DFT results

Crystal & Symmetry & Case & experimental value & Method & Result \\
\hline
Fe₃Mn₃Ge₂Te₂ & C2/m, No. 12 & - & - & r²SCAN & ΔHf -0.16 eV/atom \\
Ta₂B₂C & R3̄m, No. 166 & spin-orbit: if heavy & - & Eliashberg theory (on r2SCAN's linear response, with PBEsol's spin-orbit correction) & isotropic Eliashberg Tc 6.5 K; Tc (anisotropic Eliashberg, r2SCAN, any SOC correction included) 6.8 K; λ 0.70; logarithmic moment ω_log of the Eliashberg spectral function at the r2SCAN level, after any spin-orbit correction 25.4 meV; Sommerfeld constant from r2SCAN with any spin-orbit coupling correction included 5.60 mJ/(mol K²); defect-free London length λL calculated with r2SCAN, including the spin-orbit correction if any 40 nm \\
beta-MgH₂ & Pa3̄, No. 205 & - & - & HSEsol & calculated band gap 3.49 eV \\
VSiO4 & Cmcm & - & - & r²SCAN & net magnetic moment μ 0.00 Bohr magnetons per atom \\
Y₂BC₂ & I4/mmm, No. 139 & - & - & GGA-PBEsol & ΔHf -0.50 eV/atom \\
InAgSr₂AsPH₂ & Pmna, No. 53 & - & - & r²SCAN & cell volume per atom 20.1 Å³ per atom \\
GeS2 & Pmc21 & - & GeS2 (orthorhombic, Fdd2): density 3.01 g/cm³ (298 K); GeS2 (phase not stated): cohesive energy 3.63 eV per atom (heats of formation) & r2SCAN+rVV10 & density 3.29 g/cm^3; energy above the lowest-energy combination of other phases 34 meV atom⁻¹; cohesive energy 3.77 eV/atom \\
LiF & P6₃/mmc, No. 194 & - & LiF (NaCl structure, Fm-3m): bulk modulus 67.1 GPa (298 K, adiabatic) & r²SCAN & bulk modulus K 63 GPa \\
Mo₂BiLu₃O₁₂ & P2, No. 3 & (211̄) surface & - & r2SCAN+U & surface energy 0.84 J m-2 \\
Ga₂Te₅ & I4/m, No. 87 & - & Ga2Te5 (I4/m): smallest direct gap 1.36 eV (film, optical absorption corrected for scattering) & HSE & calculated band gap 1.52 eV \\
NiK₂O₃ & Cmcm, No. 63 & - & - & r2SCAN+U & calculated lowest direct bandgap 0.84 eV \\
Ir₂KO₄ & P2₁/m, No. 11 & double counting: following, bands: r2scan, kelvin: 600 & - & r2SCAN+DMFT at 600 K, paramagnetic, with an assumed rate for phonons & ρ_DMFT(600 K) 759 micro-ohm cm \\